According to r2SCAN+rVV10, cubic cesium strontium chloride in Pm-3m has a formation energy of -2.68 eV atom⁻¹. At the r2SCAN meta-GGA level, HfAuAl in P4122 (no spin) shows a formation energy of -0.54 eV atom⁻¹. At the r2SCAN+rVV10 level, AgI8Br in C2 shows a formation energy of -0.08 eV atom⁻¹. At the r2SCAN+U level, MoSi2O5(AsO4) in P21/c shows a formation energy of -2.31 eV atom⁻¹. At the r2SCAN meta-GGA level, CoNiPt6 in Fm-3m shows a formation energy of -0.11 eV atom⁻¹. According to r2SCAN meta-GGA, LiF (lithium fluoride) in P63/mmc has a formation energy of -3.13 eV atom⁻¹. In experiments on LiF (rock salt, Fm-3m), the formation enthalpy is -146 kcal/mol. According to r2SCAN meta-GGA, NbCrSi in P-62m has a formation energy of -0.46 eV atom⁻¹. At the DFT (PBE) level, Sc3PbC in Pm-3m shows a formation energy of -0.69 eV atom⁻¹. At the r2SCAN meta-GGA level, LuAuIn in P-62m shows a formation energy of -0.80 eV atom⁻¹. At the r2SCAN meta-GGA level, Ca5Pt2Al in I4/mcm shows a formation energy of -0.53 eV atom⁻¹. At the r2SCAN+U level, Na2CrO3 in C2/m shows a formation energy of -2.00 eV atom⁻¹. According to r2SCAN+U, Ba3FeIrO7 in I4mm has a formation energy of -2.23 eV atom⁻¹. At the r2SCAN meta-GGA level, L10 PdHg shows a formation energy of -0.22 eV atom⁻¹. Experiment gives it a formation enthalpy of -11.3 kcal/mol. At the r2SCAN+U level, Cd2MnO3 in P31m shows a formation energy of -1.48 eV atom⁻¹. At the r2SCAN meta-GGA level, inverse perovskite strontium lithium hydride in Pm-3m shows a formation energy of -0.61 eV atom⁻¹. At the r2SCAN meta-GGA level, Zr5As3 in P63/mcm shows a formation energy of -1.07 eV atom⁻¹. According to r2SCAN meta-GGA, HgIn(CO3)2 in R-3 has a formation energy of -1.28 eV atom⁻¹. At the r2SCAN meta-GGA level, Ni3Cu in P4/nmm shows a formation energy of 0.01 eV atom⁻¹. At the r2SCAN meta-GGA level, Fe3GeN in P-4m2 shows a formation energy of 0.01 eV atom⁻¹. According to r2SCAN+rVV10, eta-Mn3N2 in I4/mmm has a formation energy of -0.64 eV atom⁻¹. Measurements on it find a formation enthalpy of -194 kJ/mol (give or take 0.016, for the composition Mn₃N₁.₉₅, by oxide melt solution calorimetry). At the r2SCAN meta-GGA level, K3Ca2H7 in I4/mmm shows a formation energy of -0.45 eV atom⁻¹. At the rev-vdW-DF2 level, WTeSe in R3m shows a formation energy of -0.27 eV atom⁻¹. According to DFT (PBE), Ac2Pt2Bi in P4/mbm has a formation energy of -1.04 eV atom⁻¹. At the r2SCAN meta-GGA level, In(OH)3 (indium hydroxide) in R3c shows a formation energy of -1.33 eV atom⁻¹. Measurements on In(OH)3 (Im-3) find a formation enthalpy of -895 kJ/mol (298 K). At the r2SCAN meta-GGA level, KNaSn4As4 in P-6m2 shows a formation energy of -0.33 eV atom⁻¹. According to r2SCAN+U, ZnMnF4 in Pnc2 has a formation energy of -2.77 eV atom⁻¹. According to r2SCAN+rVV10, PbZrF8 in P-1 has a formation energy of -3.08 eV atom⁻¹. At the r2SCAN meta-GGA level, ReIr in Pmma (no spin) shows a formation energy of -0.32 eV atom⁻¹. According to r2SCAN meta-GGA, GdRuAl4Ge2 in R-3m has a formation energy of -0.52 eV atom⁻¹. According to r2SCAN+rVV10, CsFePO4 in Pnma has a formation energy of -2.20 eV atom⁻¹. At the r2SCAN meta-GGA level, ZnSO4 (zinc sulfate) in Pnma shows a formation energy of -1.57 eV atom⁻¹. In the lab, it shows a formation enthalpy of -1.698 eV/atom (powder, standard thermochemical table). According to vdW-DF3-opt2, CsRbO in R-3m has a formation energy of -1.13 eV atom⁻¹.